Computed values

PbGe15O32 in Cmmm, orthorhombic was studied in r²SCAN, where its volume equals 9.6 Å³ per atom.

Within r²SCAN+rVV10, R-3m BaSiF6(11-20) on Pnma SnSe(100) is found to have a work of separation of 0.267 J/m², a shortest distance across of 3.10 Å and an interface dipole of 0.103 eV.

P42/mnm TiO2(100) on I41/amd ScVO4(110), fit 2 was studied in r²SCAN+rVV10, where its work of separation equals 1.64 J/m², its shortest distance across equals 2.03 Å and its interface dipole equals 0.163 eV.

Within r²SCAN+rVV10 with HSE06 band edges, the Ru4Si3 (001) [Pnma]/ThO2 (111) [Fm-3m] interface (remark: this method failed a lab check: a barrier's change between two metals on one substrate) is found to have an electron barrier of 2.16 eV and a hole barrier of 3.87 eV.

Within r²SCAN+rVV10, Pr (0001) [P63/mmc]/PtIn2 (111) [Fm-3m] is found to have a work of separation of 2.24 J/m², a shortest distance across of 2.98 Å and a contact potential of -1.04 eV.

PbS (100) [Fm-3m]/Sb2Se3 (100) [Pnma] was studied in r²SCAN+rVV10, where its work of separation equals 0.292 J/m², its shortest distance across equals 3.23 Å and its interface dipole equals -0.00633 eV.

In the lab, CaMg2N2 (P-3m1) shows a band gap of 3.25 eV (powder, optical reflectance) and a band gap of 3.2 eV (trigonal P-3m1, powder, 300 K, diffuse reflectance). Within QSGW with the vertex, calcium magnesium nitride in P-3m1, trigonal is found to have a band gap by QSGW with the vertex of 3.98 eV and a least direct gap by QSGW with the vertex of 3.98 eV.

Within r²SCAN+rVV10, Co2FeAl (110) [Fm-3m]/BP (110) [F-43m] is found to have a shortest distance across of 2.06 Å and an interface dipole of -0.517 eV.